formula, symmetry, case, theory, remark, average volume per atom [A^3/atom], observed
MoFe2Al, "Fm-3m, no. 225", -, PBEsol, not the ground state, 12.1, -
RuCo3, "C2/m, no. 12", -, PET-OMat-S (machine-learned potential), -, 11.6, -
rock-salt TiN, "Fm-3m, no. 225", -, TPSS, -, 9.6, volume 9.51 Å³/atom (diffraction)
chalcopyrite AgGaS2, I-42d, -, PBEsol, -, 21.0, volume 21.30 Å³/atom (diffraction)
Cu2ZnZrS4, "I-42m, no. 121", -, PET-OMAD-S (machine-learned potential), -, 19.3, -
Ga3Al2N3Sb2, "R3m, no. 160", -, PBEsol, -, 16.5, -
GaB4N3P2, "R3m, no. 160", under biaxial strain of +1% in the (0001) plane, GFN1-xTB (tight binding), -, 9.8, -
PO2, Fm-3m, -, SCAN, -, 8.7, -
SnSi6C7, "R3m, no. 160", under biaxial strain of +3% in the (0001) plane, PBEsol, -, 11.7, -
CoNi4Si10, "Immm, no. 71", under biaxial strain of -3% in the (100) plane, PBE, -, 12.8, -
AlCu, P-6m2, -, SevenNet-l3i5 (machine-learned potential), -, 13.5, AlCu (C2/m): volume 14.03 Å³/atom (diffraction)
Ti2AgCu, P4mm, -, SCAN, -, 15.3, -
ordered NbAs0.25P0.75, "C2, no. 5", -, PET-OMat-S (machine-learned potential), -, 16.6, -
ordered AlP0.6As0.4, "R3m, no. 160", -, PET-MAD-S 1.6 (machine-learned potential), -, 21.5, -
PbGe15, "P3m1, no. 156", -, PET-OMat-S (machine-learned potential), -, 25.1, -
NiV2, Fm-3m, -, SevenNet-l3i5 (machine-learned potential), -, 14.2, -
ordered Sn0.5Si0.5O2, "Pmma, no. 51", P = 3 GPa, r2SCAN, -, 21.6, -
Fe3TlSn, "Pnma, no. 62", -, PBE, -, 16.6, -
RbAlPBr, Cc, +1% biaxial strain in the (100) plane, vdW-DF-C09, -, 30.0, -
CdZn2S3, "P3m1, no. 156", under biaxial strain of +1.2% in the (0001) plane, Stillinger-Weber (force field), -, 21.6, -
ordered Ge0.5Sn2.5N4, "Pm, no. 6", -, MACE-MPA-0 (machine-learned potential), -, 16.3, -
ordered Ta0.5Nb0.5P, "P-6m2, no. 187", -, PBE, -, 16.0, -
SbNbO4, P21/c, started as P21/c, PET-OMAD-S+D3(BJ) (machine-learned potential), -, 13.1, SbNbO4 (Pna21): volume 13.47 Å³/atom (diffraction)
Co2Si, Fm-3m, spins ferromagnetic, PBE, -, 12.2, Co2Si (Pnma): volume 10.89 Å³/atom (diffraction)